Simulation summary

[r2SCAN meta-GGA] Al5N2As3 (I-4m2, tetragonal): volume = 16.8 Å³/atom
[DFT (PBEsol)] SnSi3 (Cmcm, orthorhombic), -2% (001) biaxial strain: volume = 22.6 Å³/atom
[DFT (PBEsol)] LaNiCuZn (R3m, rhombohedral): volume = 18.1 Å³/atom
[DFT (PBEsol)] Cd3Be2Se2Te3 (R3m, rhombohedral): volume = 26.9 Å³/atom
[vdW-DF2] CaSn2N2 (R-3m): volume = 20.7 Å³/atom
[DFT (PBEsol)] MgCdZn2Te4 (I-4, tetragonal): volume = 30.7 Å³/atom
[HSE06 hybrid DFT] half-Heusler NbIrGe: volume = 17.7 Å³/atom; vs experiment: NbIrGe (Pnma): volume = 15.52 Å³/atom (diffraction)
[EAM (force field)] face-centered cubic titanium: volume = 17.9 Å³/atom; vs experiment: Ti (P63/mmc): volume = 17.66 Å³/atom (diffraction)
[r²SCAN+rVV10+SOC] Rb2PbO3 (Cmc21): volume = 19.9 Å³/atom; vs experiment: volume = 20.34 Å³/atom (diffraction)
[DFT (PBEsol)] AgZr2Al (P4/mmm): volume = 18.8 Å³/atom
[DFT (PBEsol)] Zn4HgSTe4 (R3m, rhombohedral): volume = 27.3 Å³/atom
[r2SCAN meta-GGA] ZrNbMoRu (F-43m, cubic): volume = 16.9 Å³/atom
[DFT (PBEsol)] MgCd4S3Te2 (I-4m2, tetragonal): volume = 28.0 Å³/atom
[PET-OMAD-S (machine-learned potential)] In2Ga3As4Sb (R3m), +2% biaxial strain in the (0001) plane: volume = 26.8 Å³/atom
[HSE12s+SOC] La4Pb3SiO4 (I4mm): volume = 23.2 Å³/atom
[HSE06 hybrid DFT] ScIn3GaN5 (R3m): volume = 14.4 Å³/atom
[DFT (PBEsol)] TiAuZn2 (P4/mmm): volume = 15.2 Å³/atom
[DFT (PBEsol)] HgZn4S5 (I-4, tetragonal): volume = 20.3 Å³/atom
[TM] NbPt2 (Immm, orthorhombic): volume = 15.6 Å³/atom; vs experiment: volume = 15.60 Å³/atom (diffraction)
[DFT (PBEsol)] Ag2SnGeBr6 (R3), -3% uniaxial strain along [0001]: volume = 28.7 Å³/atom
[PET-MAD-S 1.6 (machine-learned potential)] Li2SnO3 (lithium stannate) (Cmc21, orthorhombic): volume = 11.9 Å³/atom
[HSE06 hybrid DFT] LiYPtSi (F-43m, cubic): volume = 16.5 Å³/atom
[PET-OMAD-S+D3(BJ) (machine-learned potential)] Cd2Zn4Se4STe (P1, triclinic): volume = 23.7 Å³/atom
[DFT (PBEsol)] TaW5Mo2 (I4/mmm, tetragonal): volume = 15.8 Å³/atom